Band gap: calculated and measured

Y2Fe14B (P42/mnm)
- experiment: 0 eV (a metal, no gap)
- calculated, DFT (r2SCAN): 0.00 eV

Fe2O3 (R-3c)
- experiment: 2.06 eV (rhombohedral corundum, powder, UV-vis diffuse reflectance)
- calculated, PBE+U: 0.32 eV
- calculated, DFT (r2SCAN): 0.00 eV
- calculated, AM05: 0.00 eV
- calculated, BEEF-vdW: 0.00 eV
- calculated, BLYP: 0.00 eV
- calculated, DFT-PBEsol: 0.00 eV
- calculated, DFT (LDA): 0.00 eV
- calculated, revPBE: 0.00 eV

β-KBiS2
- experiment: 1.55 eV (powder, diffuse reflectance)
- calculated, DFT (LDA): 1.36 eV
- calculated, GW (G₀W₀@r2SCAN): 2.35 eV
- calculated, hybrid DFT (HSE06): 2.13 eV
- calculated, GW (G₀W₀@PBEsol): 2.13 eV
- calculated, PBE0: 2.85 eV
- calculated, PBE+D4: 1.48 eV
- calculated, mBJ: 2.27 eV
- calculated, GW (G₀W₀@PBE): 2.13 eV

defect chalcopyrite CdGa2S4 (I-4)
- experiment: 3.44 eV
- experiment: 3.4 eV (indirect, optical absorption)
- experiment: 3.58 eV (reflection spectra)
- calculated, DFT (LDA): 2.10 eV
- calculated, HSEsol: 3.30 eV
- calculated, hybrid DFT (HSE06): 3.30 eV
- calculated, GW (G₀W₀@r2SCAN): 3.78 eV
- calculated, DFT-PBEsol: 2.16 eV
- calculated, HSE03: 3.18 eV
- calculated, GLLB-SC: 3.85 eV
- calculated, DFT (r2SCAN): 2.72 eV

SrIr4In2Ge4 (I-42m)
- experiment: 0.25 eV (optical)
- calculated, DFT (r2SCAN): 0.23 eV
- calculated, hybrid DFT (HSE06): 0.45 eV

rock-salt CaO
- experiment: 7.0 eV
- experiment: 6.9 eV (direct, optical)
- experiment: 7.03 eV
- experiment: 7.09 eV (rock-salt)
- calculated, mBJ: 5.27 eV
- calculated, DFT-PBE: 3.65 eV
- calculated, GW (G₀W₀@r2SCAN): 6.45 eV
- calculated, HSE06+D3(BJ): 5.32 eV
- calculated, hybrid DFT (HSE06): 5.31 eV
- calculated, GW (G₀W₀@LDA): 6.12 eV
- calculated, GW (G₀W₀@PBE): 5.93 eV
- calculated, GW (G₀W₀@HSE06): 6.63 eV

Bi2Ga4O9 (Pbam)
- experiment: 2.75 eV (powder)
- calculated, DFT (r2SCAN): 3.43 eV
- calculated, DFT-PBE: 2.93 eV
- calculated, DFT-PBEsol: 2.86 eV
- calculated, GW (G₀W₀@r2SCAN): 4.82 eV
- calculated, PBE0: 5.03 eV
- calculated, DFT (LDA): 2.82 eV
- calculated, mBJ: 4.25 eV
- calculated, hybrid DFT (HSE06): 4.24 eV

cubic LuH2
- experiment: 0 eV (cubic fluorite, metallic, no gap)
- calculated, vdW-DF2: 0.00 eV
- calculated, optPBE-vdW: 0.00 eV
- calculated, hybrid DFT (HSE06): 0.00 eV
- calculated, DFT (LDA): 0.00 eV
- calculated, DFT (r2SCAN): 0.00 eV
- calculated, r2SCAN+D3(BJ)-ATM: 0.00 eV
- calculated, DFT-PBEsol: 0.00 eV
- calculated, DFT-PBE: 0.00 eV